formula	space group	system	expt.	theory	remark	result
wolframite NbInO₄	-	+2% biaxial strain parallel to (001), zero out-of-plane strain	-	PBEsol	doubtful: two programs disagree under PBEsol	E(ε) − E(0) 10.51 meV/atom
Pd₄Zr₂HfGe₂Si₂	Immm, orthorhombic	-	-	SOGGA	-	density of states within about 0.4 eV of the Fermi energy 0.353 states/eV per atom
SnNb₇	I4/mmm, tetragonal	under biaxial strain of +2.4% in the (110) plane	-	HSE06	-	density of states within about 0.2 eV of the Fermi energy 0.968 states/eV per atom
RuCaSrBaO₆	F4̄3m, cubic	-	-	LDA	not the ground state; doubtful	formation energy per atom -2.54 eV per atom
SnIn₃Ag₈	R3m, rhombohedral	+3% strain along [0001], no Poisson relaxation	-	TASK	-	density of states within about 0.4 eV of the Fermi energy 0.326 states/eV per atom
PbSn₃Au₂	P4₂/mcm, tetragonal	-	-	HSE06	doubtful: it includes the strain energy of another functional's geometry	energy difference ΔE with respect to the Pn3̄m ordered configuration -8.286 meV/atom
AlGaInS₃	Cm, monoclinic	-	-	r2SCAN+D3(BJ)	-	density 3.674 g/cc; average nearest-neighbor distance ⟨dNN⟩ 2.343 Å; a-axis length 16.13 Å; b lattice parameter 3.661 Å; cell parameter along the c axis 9.657 Å; ∠(a, c) of the conventional cell 102.7 deg
OsMnBaO₆	P312, trigonal	-	-	r2SCAN	-	formation energy per atom -1.93 eV per atom
NbTi₃C₂N₂	R3m, rhombohedral	-4.5% strain along [112̄0], no Poisson relaxation	-	PBEsol	-	density of states within about 0.2 eV of the Fermi energy 0.342 states/eV per atom; E(ε) − E(0) 37.43 meV/atom; stress along the uniaxial loading direction (positive for tension) -28.26 GPa
CuAg₉	Pmmm, orthorhombic	-	-	HSE06	-	calculated VBM–CBM gap 0.00 eV
ordered W₀.₇₅Mo₀.₂₅N	Cm, monoclinic	-	-	PET-OMAD-S (machine-learned potential)	-	V/N 10.0 Å3/atom
TaCo	Pm3̄m, cubic	-	-	HSE06	not the ground state	calculated VBM–CBM gap 0.00 eV
PbPtSr	P2₁3, cubic	under biaxial strain of -1.5% in the (001) plane	-	PET-OMAD-S (machine-learned potential)	-	V/N 28.9 Å3/atom
Co₅Mn₄	I4/mmm, tetragonal	-	-	PBEsol	-	a-axis length 8.400 Å; cell parameter along the c axis 2.792 Å; density 8.672 g/cc; average nearest-neighbor distance ⟨dNN⟩ 2.415 Å
Al₃LaMg₄	P4/mmm, tetragonal	-	-	vdW-DF-C09	-	V/N 24.0 Å3/atom
ordered In₀.₂Ga₀.₈P₀.₄As₀.₆	Imm2, orthorhombic	-2% strain applied along the [010] axis	-	PET-OMat-S (machine-learned potential)	-	V/N 23.3 Å3/atom
Cd2HfZrN4	P2/m	on the lattice of Mg2HfZrN4	-	PBEsol	doubtful	electron effective mass 0.94 m₀
Cu2ZnGeTe4	Ama2	-	-	SevenNet-l3i5 (machine-learned potential)	-	V/N 28.3 Å3/atom
Pd₃Au₄FeMn	P1, triclinic	-	-	HSE06	-	net magnetization 0.94 μB per atom
Zn₄Pd₃Mn	P4/mmm, tetragonal	-	-	PBEsol	-	density of states within about 0.2 eV of the Fermi energy 0.401 states/eV per atom; DOS spin polarization near EF -15.96 %; largest atomic spin magnetic moment 2.924 μ_B
Mn2GeSe4	I-42m	-	Mn2GeSe4 (Pnma): volume 23.35 Å³/atom (diffraction)	PBEsol	-	V/N 23.9 Å3/atom
MnGaLi₂Se₄	P2/m, monoclinic	FM spin arrangement	-	r2SCAN	-	net magnetization 0.49 μB per atom
Hf₂BiKO₆	R3, rhombohedral	-	-	r2SCAN	-	onset of the high-absorption region (α ≥ 10/μm) 4.387 eV; R at 589 nm 14.46 %; real part of the complex refractive index at 589 nm 2.227; imaginary refractive index (589 nm) 0.000; real part of the complex refractive index at 193 nm 2.597; imaginary refractive index (193 nm) 1.421
Y3Hg4Al2	C2/m	-	-	HSE06	-	density of states within about 0.2 eV of the Fermi energy 0.424 states/eV per atom
Zn₃Pt₁₂Cr	P4/mmm, tetragonal	under biaxial strain of -1.5% in the (001) plane	-	r2SCAN	-	net magnetization 0.17 μB per atom
ordered Sn₀.₄Ge₀.₆Se₀.₄Te₀.₆	C2/m, monoclinic	-	-	PET-OMAD-S (machine-learned potential)	-	incompressibility 50 GPa
Zn₂Cd₄S₃Te₃	Cm, monoclinic	under biaxial strain of -0.5% in the (001) plane	-	PBEsol	-	E(ε) − E(0) 0.493 meV/atom; avg. in-plane stress (+ = tension) -0.498 GPa
Pd₆MnZr	P4/mmm, tetragonal	-	-	PBEsol	without LO-TO splitting	highest-frequency Γ mode without LO–TO splitting 211 cm-1
ScCs₃F₆	Fm3̄m, cubic	-	-	PBEsol	-	formation energy per atom -3.28 eV per atom
Cu₂Au₉Mn	P4/mmm, tetragonal	P = 15 GPa	-	r2SCAN	-	net magnetization 0.38 μB per atom
Cu₃NiCo₄	R3̄m, rhombohedral	under biaxial strain of +1% in the (101̄0) plane	-	SOGGA	-	density of states within about 0.2 eV of the Fermi energy 1.075 states/eV per atom; DOS spin polarization near EF -71.68 %; largest atomic spin magnetic moment 1.630 μ_B
Fe3Ni	Immm	at 2 GPa	-	rMS-RPBEl	-	net magnetization 2.18 μB per atom